Computed values

| Formula | Symmetry | System | Functional | Remark | Result | measured |
|---|---|---|---|---|---|---|
| ZnSiO3 | Pnma | - | MACE-MPA-0 (machine-learned potential) | - | volume 8.6 Å³/atom | ZnSiO3 (C2/c): volume 11.05 Å³/atom (diffraction) |
| Sb2Sc5N7 | I-4m2 | - | PW91 | - | volume 16.1 Å³/atom | - |
| HfSiC2 | P6_3mc | - | PET-OMat-S (machine-learned potential) | without LO-TO splitting | highest zone-center phonon frequency 790 cm-1 | - |
| ordered WSe1.75S0.25 | Cm | -1% biaxial strain in the (001) plane | PBE+D3(BJ) | - | volume 19.2 Å³/atom | - |
| Cu4SnSiO8 | P2/m | -1.5% biaxial strain in the (001) plane | r²SCAN | doubtful: the average over energy may be far from the value at the Fermi level itself, and can even change the other way | density of states within about 0.4 eV of the Fermi level 0.497 states/eV per atom | - |
| Sn2GeSiO8 | Imm2 | -1.2% biaxial strain in the (001) plane | rigid-ion Morse (force field) | - | energy relative to the unstrained cell 4.209 meV/atom; mean in-plane stress, positive in tension -5.487 GPa | - |
| CsLiCdF4 | P4/mmm | - | r²SCAN | - | volume 19.7 Å³/atom | - |
| Nb3CS2 | P-3m1 | at 3 GPa | PBEsol | - | density of states within about 0.4 eV of the Fermi level 0.696 states/eV per atom | - |
| BaSrSn2S6 | Imm2 | - | MACE-MPA-0 (machine-learned potential) | - | volume 25.4 Å³/atom | - |
| SnZrTe4 | - | ultrathin sheet, +3% biaxial strain in its plane | PBE | - | work function 5.42 eV | - |
| MgP2H8 | P-3m1 | - | PBEsol | - | density of states within about 0.4 eV of the Fermi level 0.268 states/eV per atom | - |
| HfSiO4 | Cmmm | on the lattice of TiSiO4 | rSCAN | - | calculated band gap 2.34 eV | unstrained HfSiO4 (amorphous): band gap 6.0 eV |